DFT results

Calculations on silver tetrachloroaurate (AgAuCl4) (No. 15) with r2SCAN yield a ΔHf of -0.53 eV per atom.
Calculations on RbVCl3 (P63/mmc) with r²SCAN+rVV10 yield a mean sound velocity (Debye average) of 1.63 km/s, a maximum sound velocity over all directions of 4.05 km/s, a min. single-crystal sound speed (all directions) of 0.86 km/s, a polycrystalline acoustic impedance of 10.6 MRayl and a minimum lattice thermal conductivity at 300 K (Cahill model) of 0.40 W/(m K).
With r2SCAN, we obtain for Ca2ScIrO6 (No. 12) a net spin moment of 0.20 μB per atom.
Calculations on Rh2ZrGa (I4/mmm) with PBE yield a mass density of 9.62 g/cc, a cohesive energy of 5.94 eV per atom and a total density of states (TDOS) at EF of 0.28 per eV per atom.
Calculations on Ni9As (No. 83) with PBE yield a shear modulus μ of 66 GPa and a modulus of elasticity of 178 GPa.
Calculations on rubidium hexafluorocobaltate(III) (Rb3CoF6) (No. 12) with r²SCAN+U (remark: the magnetic order is undecided) yield a net spin moment of 0.40 μB per atom.
Calculations on β-strontium bromide with r2SCAN yield an atomic volume of 33.8 Å³/atom. Experiment gives SrBr2 (P4/n) a volume of 32.08 Å³/atom (diffraction).
Calculations on ErCo4B4 (P42/nmc) with PBE yield a mass density of 8.56 g/cc, an energy above the lowest-energy combination of other phases of 6 meV atom⁻¹ and a total density of states (TDOS) at EF of 0.65 per eV per atom.
Calculations on LiSr2AuP2 (No. 187) with r²SCAN+rVV10 yield a mass density of 5.45 g/cc, an energy above the lowest-energy combination of other phases of 7 meV atom⁻¹ and a cohesive energy of 3.83 eV per atom.
With HSE06, we obtain for NaSr2IO6 (No. 14) a net spin moment of 0.00 μB per atom.
With r2SCAN, we obtain for TiVSn (P-3m1) an atomic volume of 17.6 Å³/atom.
With r²SCAN+rVV10, we obtain for TlAu3S2 (No. 166) a mass density of 8.72 g/cc, an energy above the lowest-energy combination of other phases of 64 meV atom⁻¹ and a cohesive energy of 3.48 eV per atom.
Calculations on HfTaN2 (No. 194) with PBE yield an atomic volume of 11.2 Å³/atom.
With r²SCAN+rVV10, we obtain for antifluorite sodium telluride an atomic volume of 31.5 Å³/atom. As measured, it has a volume of 32.60 Å³/atom (diffraction).
With r²SCAN+U+rVV10, we obtain for Tl2MnI4 (No. 65) an atomic volume of 44.3 Å³/atom.
With HSE06, we obtain for scheelite-type PbWO4 (I41/a) a computed bandgap energy of 4.43 eV. In the lab, it shows a band gap of 3.9 eV (scheelite).